Calculated properties

| crystal | space group | system | method | result | observed |
|---|---|---|---|---|---|
| barium nickelate | No. 186 | - | DFT-PBEsol | unit-cell parameter a 5.585 angstrom; c-axis length 4.791 angstrom | a = 5.631, c = 4.808 Å (diffraction) |
| CuAlSTe | No. 24 | substitutional germanium on the aluminum site, 1 in 8 | DFT-r2SCAN | unit-cell parameter a 5.714 angstrom; lattice constant b 5.705 angstrom; c-axis length 11.21 angstrom; average distance from the dopant site to its 4 nearest neighbors 2.588 angstrom; relative variation of the volume per atom 0.982 % | - |
| Sc2MnTiO6 | No. 146 | substitutional vanadium on the titanium site, 1 in 4 | DFT-r2SCAN | unit-cell parameter a 5.243 angstrom; c-axis length 14.07 angstrom; average distance from the dopant site to its 6 nearest neighbors 1.977 angstrom; relative variation of the volume per atom -0.593 % | - |
| La3Rh2 | No. 148 | substitutional zirconium on the lanthanum site (4-fold site), 1 in 18 | DFT-r2SCAN | unit-cell parameter a 8.947 angstrom; c-axis length 16.93 angstrom; average distance from the dopant site to its 4 nearest neighbors 2.778 angstrom; relative variation of the volume per atom -1.474 % | - |